Simulation summary

PBEsol predicts that Si: the Si(001) surface with 1 B and 4 Cl added, structure 56fa09 has a relative energy (starting structure = 0) of -1.09 eV.

DFT (r2SCAN) predicts that D019 Ni3Zr has a volume of 12.8 Å³ per atom. Experiment gives it a volume of 13.13 Å³/atom (diffraction).